Calculated properties

- HfGeO4 (Pmn2_1): PBEsol mean atomic volume 10.9 Å3/atom [experiment: HfGeO4 (I41/a): volume = 10.34 Å³/atom (diffraction)]
- WMo3 (Cmmm): PET-OMAD-S (machine-learned potential) mean atomic volume 15.4 Å3/atom
- AlB2N2P (P3m1): SCAN mean atomic volume 9.5 Å3/atom
- Co6ZrSiGe5 (P6mm), +1.5% biaxial strain in the (0001) plane: LAK mean atomic volume 13.5 Å3/atom